First-principles data

With r²SCAN, we obtain for C15 Ir2Y an atomic volume of 17.9 Å³/atom. Experimentally, it has a volume of 17.58 Å³/atom (diffraction).
With r2SCAN+U, we obtain for FeLi2O3 (C2/m, no. 12) an atomic volume of 8.5 Å³/atom.
Calculations on CrGaSe3 (R3m, no. 160) with r2SCAN+rVV10 yield an atomic volume of 22.5 Å³/atom. Experimentally, CrGaSe3 (Pnma) has a volume of 23.41 Å³/atom (diffraction).
With r2SCAN+U, we obtain for He2FeSiF6 (I4/mmm, no. 139) an atomic volume of 10.7 Å³/atom.
With r²SCAN, we obtain for Os3ScB4 (P6_3/m, no. 176) an atomic volume of 10.6 Å³/atom. As measured, Os3ScB4 (Cmcm) has a volume of 10.68 Å³/atom (diffraction).
With GGA-PBE, we obtain for Ga2RhMg (Fm-3m, no. 225) an atomic volume of 15.5 Å³/atom.
Calculations on Mn4LuGe2 (P4_2/mnm, no. 136) with r²SCAN yield an atomic volume of 16.5 Å³/atom.
Calculations on SnVTi (P-3m1, no. 164) (NM calculation) with r²SCAN yield an atomic volume of 16.9 Å³/atom.
Calculations on CrAlTl2F6 (I4/mmm, no. 139) with r2SCANh yield an atomic volume of 15.4 Å³/atom.
Calculations on FeS (P4_2/mnm, no. 136) with r2SCAN+rVV10 yield an atomic volume of 18.6 Å³/atom. When FeS (P-62c) is measured, the volume is 15.09 Å³/atom (diffraction).
Calculations on HgSnF8 (Cmmm) with r2SCAN+rVV10 yield an atomic volume of 14.2 Å³/atom.
Calculations on BPS3 (R-3, no. 148) with r2SCANh yield an atomic volume of 20.2 Å³/atom.
Calculations on ScTiO3 (R-3) (no spin) with r²SCAN yield an atomic volume of 11.0 Å³/atom.
Calculations on KCrIrAs2 (I-4m2) with r²SCAN yield an atomic volume of 21.8 Å³/atom.
Calculations on GaLu2Ge2 (P4/mbm, no. 127) with r²SCAN yield an atomic volume of 20.2 Å³/atom.
With r2SCAN+D4, we obtain for SiH2F2·H2O (Cc, no. 9) an atomic volume of 10.1 Å³/atom.
Calculations on MnZnCs2F6 (P4/mmm, no. 123) with r²SCAN yield an atomic volume of 15.6 Å³/atom.
Calculations on Mo6Tl5Te9 (Pm, no. 6) with r²SCAN yield an atomic volume of 30.8 Å³/atom.
Calculations on Fe4BiLa3O12 (Pm, no. 6) with r2SCAN+U yield an atomic volume of 12.2 Å³/atom.
With r2SCAN+U, we obtain for Sr3Fe2O7 (I4/mmm) an atomic volume of 12.4 Å³/atom. In experiments on Sr3Fe2O7 (P4/mmm), the volume is 12.60 Å³/atom (diffraction).
With r2SCAN+rVV10, we obtain for Zr2IBr3 (Pmn21) an atomic volume of 27.7 Å³/atom.
Calculations on P2O5 (P2_1, no. 4) with r2SCAN+rVV10 yield an atomic volume of 13.4 Å³/atom. In the lab, P2O5 (Pnma) shows a volume of 11.50 Å³/atom (233 K, diffraction).
Calculations on Ga8FeSc2 (P4/mmm, no. 123) with r²SCAN yield an atomic volume of 16.4 Å³/atom.
Calculations on LiGaMo2O8 (P-1) with r²SCAN yield an atomic volume of 13.0 Å³/atom. In experiments on LiGaMo2O8 (P-1), the volume is 12.93 Å³/atom (293 K, diffraction).
With GGA-PBE, we obtain for CoCs3I5 (I4/mcm, no. 140) an atomic volume of 50.1 Å³/atom. In experiments on CoCs3I5 (Pnma), the volume is 47.30 Å³/atom (diffraction).
Calculations on Cr4SiB4 (P4_2/mmc, no. 131) (NM calculation) with GGA-PBE yield an atomic volume of 8.7 Å³/atom.
With r2SCAN+rVV10, we obtain for Ba2NaNCl2 (P6_3/mmc, no. 194) an atomic volume of 25.9 Å³/atom.
With r²SCAN, we obtain for PrPb3TlTe5 (R3m, no. 160) an atomic volume of 36.6 Å³/atom.
With r²SCAN, we obtain for CoGdC2 (Amm2, no. 38) an atomic volume of 12.2 Å³/atom.
With r2SCAN+U, we obtain for MnCuRb2F6 (I4/mmm, no. 139) an atomic volume of 14.6 Å³/atom.
Calculations on MgO2H2 (Fdd2, no. 43) with rVV10 yield an atomic volume of 7.6 Å³/atom. Measurements on MgO2H2 (P-3m1) find a volume of 8.20 Å³/atom (diffraction).
Calculations on SrN2 (Pa-3) with GGA-PBE yield an atomic volume of 17.4 Å³/atom.